DyAl3(BO3)4 (R32): calculated and measured properties

Volume
- experiment: 9.02 Å³/atom (100 K, diffraction)
- calculated, DFT (r2SCAN): 8.98 Å³/atom
- calculated, DFT (PBE): 9.25 Å³/atom

Lattice constant a
- experiment: 9.294 Å (100 K, diffraction)
- experiment: 9.3 Å (huntite)
- calculated, DFT (PBEsol): 9.312 Å

Lattice constant c
- experiment: 7.249 Å (huntite)
- experiment: 7.235 Å (single crystal, 100 K, single-crystal X-ray diffraction)
- calculated, DFT (PBEsol): 7.21 Å